When unstrained Pb9Sb8S21 (C2/c) is measured, the band gap is 1.5 eV (powder, diffuse reflectance absorption edge). Calculations on Pb9Sb8S21 (space group C2/c) (+2.25% shear strain between [100] and [010]) with DFT-r2SCAN yield a calculated direct band gap of 1.827 eV.
Calculations on rhombohedral HgCd₃Zn₄Te₈ (space group R3m, No. 160) (+3.6% shear strain between [0001] and [1-100]) with DFT-HSE06 yield a calculated direct band gap of 1.323 eV, an E_strain of 2.232 meV per atom and a τ_shear of 0.614 GPa.
Calculations on monoclinic Tl₄C₂SeS₅ (space group C2, No. 5) with DFT (LDA) yield a calculated direct band gap of 1.600 eV.
Calculations on tetragonal Al₃B₂As₅ (space group I4̄m2, No. 119) with DFT-PBEsol yield a calculated direct band gap of 0.415 eV.